{"compound": "ordered In0.125Al0.875N", "space_group": "Cm, #8", "system": "O replacing N, ordered alloy, Wyckoff position 4b coordinated by 3 Al and 1 In atoms at 1.92 Å on average", "method": "r²SCAN", "remark": "this charge state isn't settled", "r_min(O–Al), charge state q = 0 [angstrom]": 1.83, "O off-site displacement, q = 0 [angstrom]": 0.31}
{"compound": "α-cristobalite SiO2(101) with 4.9 single silanols per nm²", "system": "C atom (in C7H11Ru; bonded to 3 C and Ru; one of 2 alike) of the adsorbed product of the step O-H* + Ru(EtCp)(dmpd) → O-Ru(dmpd)* + EtCpH (dmpd = 2,4-dimethylpentadienyl), coverage 0.61 per nm²", "method": "r2SCAN on r2SCAN+rVV10 geometries", "remark": "the product may have lower forms", "net Bader charge of the carbon atom in the ground state [e]": -0.09, "QTAIM charge of C in the presence of the core hole, including the hole's charge [e]": -1.18, "gain in QTAIM electron population of the adsorbate due to the core hole (exaggerates the charge transfer)": 0.18, "difference between the highest and lowest initial-state C 1s shifts of like atoms [eV]": 0.18}
{"compound": "N-site vacancy defect within a 180° ferroelectric domain wall lying in the (21-30) plane of wurtzite GaN", "system": "array of kinks spaced 2.5 cells apart on an IDB*, wall moves as the kinks move, defect of charge +1, wall area 87 Å²/defect", "method": "LDA on r2SCAN+rVV10 geometries", "remark": "not checked against measurements", "barrier to domain-wall motion in the defect-free reference, same wall area [eV]": 1.146}
{"compound": "m-ZrO2 (100) slab in vacuum (P21/c, 6 cation layers)", "system": "with 1 × (2 N in place of 3 O) per side per cell, in-plane cell area 28 Å²", "method": "HSE06 on r2SCAN+rVV10 geometries", "remark": "this method missed its lab check; the k-mesh can miss a band edge", "bulk-referenced ionization potential (average of the two surfaces) [eV]": 6.51}
{"compound": "aqueous conversion of [As(C2H4NO2)(OH)2] (seesaw, singlet, ligand bound by 1 amine N and 1 carboxyl O) to [AsO(C2H4NO2)] (trigonal pyramidal, singlet, ligand bound by 1 amine N and 1 carboxyl O)", "system": "balanced by liquid water; ligand, in any protonation state: glycinate", "method": "PBE0-D3(BJ)/SMD//B3LYP-D4 with no outer waters", "remark": "not checked against measurements", "standard Gibbs free energy change at 25 °C [kJ mol⁻¹]": 9.8}
{"compound": "amorphous InGaZnO4", "system": "O atom (bonded to 2 Ga and 1 Zn; 2.88 Å from the defect) at an O vacancy (charge +2; the missing O was bonded to 3 In and 1 Ga; nearest metals In at 2.2 Å, Ga at 2.4 Å, In at 2.4 Å, In at 2.6 Å and Ga at 3.4 Å)", "method": "LAK on r2SCAN geometries", "remark": "such values missed their lab check; a learned potential made the glass", "C_Q(¹⁷O) [MHz]": 5.15}
{"compound": "the gas-phase protolysis SiH4 + HCl → SiH3Cl + H2", "method": "PW6B95-D3(BJ)//ωB97X-D3(BJ)", "remark": "the same calculation in ωB97M-V missed its lab check on activation energies", "298 K activation enthalpy for the singlet channel measured from the separated-reactant asymptote [kJ mol⁻¹]": 147.6}
{"compound": "alpha-aluminum trifluoride", "space_group": "R-3c, #167", "system": "Si replacing F", "method": "r2SCAN with HSE06 band edges", "remark": "an unsure finite-size correction; the host's gap may be too narrow", "(3+/2+) defect level above the top of the valence band [eV]": 4.69, "(3+/2+) defect level below the bottom of the conduction band [eV]": 5.83, "(2+/+) defect level above the top of the valence band [eV]": 5.02, "(2+/+) defect level below the bottom of the conduction band [eV]": 5.49, "(2-/3-) defect level above the top of the valence band [eV]": 10.17, "(2-/3-) defect level below the bottom of the conduction band [eV]": 0.34}
{"compound": "Al (aluminium)", "space_group": "Fm-3m, #225", "system": "titanium on an aluminum site at a coherent twin boundary (CTB) on (111)", "method": "r2SCAN (VASP)", "titanium Bader net charge at the nearest site to the fault plane [e]": 1.0, "closest titanium–aluminum contact at the position nearest the plane of the fault [angstrom]": 2.808, "off-center displacement of Ti at the site closest to the fault plane [angstrom]": 0.00, "net atomic charge of Ti from Bader analysis, far from the fault [e]": 1.0, "shortest Ti–Al bond length far from the fault [angstrom]": 2.805, "off-center displacement of Ti far from the fault [angstrom]": 0.00}
{"compound": "hydroxylated monoclinic HfO2(-111), with 2.3 terminal OH and 2.3 bridging OH per nm²", "system": "surface Hf atom (bonded to 7 O, and to O of the adsorbate; 1.8 Å below the adsorbate-free surface's top heavy atom) beside adsorbed atomic O, coverage 0.76 per nm²", "method": "HSE06 ΔSCF on r2SCAN+rVV10 geometries", "remark": "its lab check passed, but had no case like this; less sure for a transition metal in a compound", "EB(Hf 4f7/2) − EB(substrate Hf 4f7/2) [eV]": 0.17}
{"compound": "IrSi (iridium monosilicide)", "space_group": "Pnma, #62", "system": "(001)-oriented surface, outer planes as cut: Si/Si/Ir/Ir at depths of 0.0/0.8/1.7/2.3 Å, axes: 5.6 × 3.3 × 6.3 Å", "method": "RPBE//rev-vdW-DF2", "remark": "not checked against measurements", "work function [eV]": 4.79, "experiment": "IrSi (Pnma): work function = 5.08 eV (photoemission in UHV)"}
{"compound": "loss of one F atom from adsorbed AlClF2 to the surface, forming AlClF* and F*, on Al-terminated Al3Ta(110)", "method": "optB88-vdW//rev-vdW-DF2", "remark": "the same calculation in rev-vdW-DF2 missed its lab check; the top lies below the separated reactants or products", "transition-state energy relative to the adsorbed reactant [eV]": 0.76, "transition-state energy relative to the gas-phase reactant [eV]": -1.69}
{"compound": "reaction 10/3 RhAl(s) + Rh(Me-amd)(CO)2(g) → 2/3 Al2O3(s) + 2 AlN(s) + 13/3 Rh(s) + 15/4 C(s) + 9/4 CH4(g)", "system": "Me-amd: N,N'-dimethylacetamidinate", "method": "rev-vdW-DF2", "remark": "this method missed its lab check, putting depositions too far uphill", "reaction energy without zero-point or thermal corrections [eV]": -8.71, "reaction free energy ΔG(T = 200 °C, pi = 1 bar for each gas) [eV]": -8.67, "reaction free energy ΔG(T = 300 °C, pi = 1 bar for each gas) [eV]": -8.63, "reaction free energy ΔG(T = 400 °C, pi = 1 bar for each gas) [eV]": -8.59}
{"compound": "Co(OH)(H2O)5⁺ (aq)", "system": "quartet state, octahedral geometry", "method": "ωB97M-V/SMD//B3LYP-D4 with 12 explicit outer waters", "mean IAO-derived total charge carried by the outer-shell waters [e]": 0.20}
{"compound": "the transition state of the gas-phase reaction HfI4 + B(OH)(OSiH3)2 → Hf(OB(OSiH3)2)I3 + HI", "system": "singlet path; second reactant: a molecular model of boron's hydroxyl; surface modeled: silica", "method": "ωB97X-D3(BJ)", "remark": "another of the model's groups binds in the highest saddle, which may lie too low", "r(H–I) for the bond being formed [angstrom]": 1.74, "MBO of the forming H–I bond": 0.72}
{"compound": "MgO(100)-supported Ti_6 cluster (bare support)", "system": "adsorption only, no surface reaction", "method": "r2SCAN+rVV10", "remark": "this method missed its lab check; the program warned about an electronic state", "energy of the heaped or upright form less the flat-lying form [eV]": -0.95}
{"compound": "tetragonal perovskite barium titanium oxide", "system": "Na replacing Ti", "method": "r²SCAN", "remark": "the perfect host is probably unstable at 0 K; this charge state isn't settled", "r_min(Na–O), charge state q = 0 [angstrom]": 2.05, "Na off-site displacement, q = 0 [angstrom]": 0.44, "r_min(Na–O), charge state q = -2 [angstrom]": 2.18, "Na off-site displacement, q = -2 [angstrom]": 0.11}
{"compound": "elementary step CH2C* + * → CH2* + C* on Mo(111)", "method": "RPBE//rev-vdW-DF2", "transition-state energy relative to the adsorbed reactant [eV]": 0.97}
{"compound": "crystalline InF3", "space_group": "R-3c", "system": "etch reaction InF3(s) + 2 PMe3(g) → InF3(PMe3)2(g)", "method": "ωB97M-V//r2SCAN+rVV10", "remark": "only r2SCAN+rVV10 has a lab check's verdict", "overall reaction energy per atom removed [eV]": 0.86}
{"compound": "ionizing collision of an electron with a free SbF4 molecule producing SbF3 + F⁺ + 2e", "method": "ωB97M-V//ωB97X-D3(BJ)", "remark": "not checked against measurements", "thermochemical threshold Eth(0 K) [eV]": 19.06}
{"compound": "free-standing h-BN monolayer with one B vacancy, the 3 atoms bordering it swapped for O, plus one Re adatom", "method": "r2SCAN+rVV10", "remark": "not checked against measurements; the top is a crossing of two electronic states; a trap on the path costs more to leave; assumes that the spin changes freely", "energy barrier for passing through the monolayer from the landing site [eV]": 1.80}
{"compound": "reaction Ti(NH2)CpCl3* → Ti(NH2)CpCl2* + Cl* on N/Ti-terminated TiN(100)", "method": "RPBE//rev-vdW-DF2", "transition-state energy relative to the adsorbed reactant [eV]": 0.65}
{"compound": "gas-phase reaction PH2(tBu) → PH2 + tBu", "method": "a collision-limit estimate on ωB97M(2)//PBE0-D3(BJ)", "remark": "not checked against measurements", "log10 k∞ (s⁻¹), upper bound, 200 °C": -11.9, "log10 k∞ (s⁻¹), upper bound, 300 °C": -6.4, "log10 k∞ (s⁻¹), upper bound, 400 °C": -2.7}
{"compound": "germanium-doped rocksalt Al0.75Sc0.25N, dopant site fraction 18.8%, compensating cation-vacancy site fraction 6.25%", "system": "zero external stress, random alloy modelled by one Al24Sc12Ge9N48 SQS", "method": "r2SCAN+rVV10", "mean net Bader charge of Al [e]": 2.52, "mean net Bader charge of Sc [e]": 1.91, "mean net Bader charge of Ge [e]": 2.09, "mean net Bader charge of N [e]": -2.13}